When α-elemental tin (Fd-3m) is calculated with r2SCAN, the density of states within about 0.2 eV of the Fermi level is 0.026 states/eV per atom.
We ran PBEsol on OICl (R-3) and found that its volume is 25.4 Å³ per atom.
When PbMg2SSe2 (P-3m1) (in the unit cell of PbCd2SSe2) is calculated with PBE, the mean distance to the nearest neighbour is 2.860 Å and the mean distance from the Mg site to its 6 nearest neighbours is 2.811 Å.
When Ba3SrRu2O9 (P-3m1) is calculated with PBEsol, the density of states within about 0.4 eV of the Fermi level is 0.558 states/eV per atom and the spin polarisation near the Fermi level is 8.00 %.
We ran revPBE on Mo3Zr2N5 (R-3m) (in the unit cell of Ti3Zr2N5) and found that its density of states within about 0.2 eV of the Fermi level is 0.465 states/eV per atom.
We ran r2SCAN+D3(BJ) on SnF4 (stannic fluoride) (I4/mmm) (-0.8% isotropic strain within the (001) plane) and found that its lattice constant a is 4.040 Å, its lattice constant c is 7.706 Å, its density is 5.142 g/cm³, its mean distance to the nearest neighbour is 1.949 Å, its longest distance from F to its first shell of neighbours is 2.020 Å and its strain normal to the (001) plane is 0.054 %. In experiments on unstrained SnF4 (SnF4 type, I4/mmm), a = 4.048, c = 7.93 Å. In experiments on unstrained SnF4 (tetragonal, I4/mmm), the density is 4.78 g/cm³ (298 K).
When InYAs2N4 (Pmm2) (in the unit cell of InYAl2N4) is calculated with AM05 (remark: doubtful), the density of states within about 0.2 eV of the Fermi level is 0.164 states/eV per atom.
We ran MACE-MPA-0 (machine-learned potential) on SrCaSn2O6 (I-42m) (remark: without LO-TO splitting) and found that its highest zone-center phonon frequency is 726 cm⁻¹.
We ran PBE on Sm3Co2Cu2P4 (P-3m1) and found that its formation energy is -0.89 eV per atom.
We ran PBEsol on TaVS5 (P2/m) (pressurized to 4 GPa) and found that its longest distance from V to its first shell of neighbours is 2.620 Å and its change in volume is -7.665 %.
We ran PBEsol on MnSe (manganese monoselenide) (Fm-3m) (remark: not the ground state) and found that its elastic constant C12 is 16.99 GPa, its elastic constant C44 is 27.70 GPa, its largest spin moment on one atom is 3.964 μB, its Poisson's ratio (Hill average) is 0.226, its longitudinal speed of sound in a polycrystal is 4.143 km/s and its transverse speed of sound in a polycrystal is 2.464 km/s.
We ran PET-OMAD-S (machine-learned potential) on NiSi (Pmmn) (+3.6% biaxial strain in the (001) plane) and found that its energy relative to the unstrained cell is 26.10 meV/atom and its mean in-plane stress, positive in tension is 9.745 GPa.
We ran GFN1-xTB (tight binding) on ordered In0.5Ga0.5N (P3m1) (+1% axial strain in the [11-20] direction) and found that its volume is 15.0 Å³ per atom.
When cubic Laves phase LaAl2 (Fd-3m) (at 3 GPa) is calculated with PET-OMAD-S (machine-learned potential), the lowest optical phonon at the zone centre (negative if imaginary) is 88.34 cm⁻¹.
When Zn3SSe2 (I-4m2) (uniaxially strained by -3% along [001], zero transverse strain) is calculated with PBE0@PBE, the theoretical band gap is 3.44 eV.
When SrIr2 (Fd-3m) is calculated with SCAN, the density of states within about 0.2 eV of the Fermi level is 1.020 states/eV per atom.
We ran GW (G0W0@PBE) on Cu2O (Pn-3m) (at 6 GPa) and found that its theoretical smallest direct gap is 1.123 eV. Measurements on Cu2O (Pn-3m) at ambient pressure find a band gap of 2.17 eV.
We ran LDA on Cu2NiSn (F-43m) and found that its volume is 12.9 Å³ per atom. As measured, Cu2NiSn (Fm-3m) has a volume of 13.26 Å³/atom (diffraction).
We ran r2SCAN on MnO2 (manganese(IV) oxide) (P42nm) (+1% axial strain in the [110] direction) and found that its net magnetic moment is 0.00 μB per atom.
When CoRuNi2Si4 (Pm) is calculated with MACE-MPA-0 (machine-learned potential) (remark: without LO-TO splitting), the highest zone-center phonon frequency is 384 cm⁻¹.
When TlAl2P3 (I-4m2) is calculated with WC, the mean electron effective mass is 0.10 electron masses.
When LiAgC12 (P6/mmm) (in the unit cell of LiZnC12) is calculated with r2SCAN (remark: doubtful: it relaxed to a cell whose proportions differ from the given one's by over 8%), the density of states within about 0.4 eV of the Fermi level is 0.173 states/eV per atom.
We ran PET-OMat-S (machine-learned potential) on TaSi6C7 (R3m) and found that its lowest optical phonon at the zone centre (negative if imaginary) is 63.58 cm⁻¹.
We ran vdW-DF on AlInGa2O6 (P-3m1) and found that its formation energy is -2.04 eV per atom.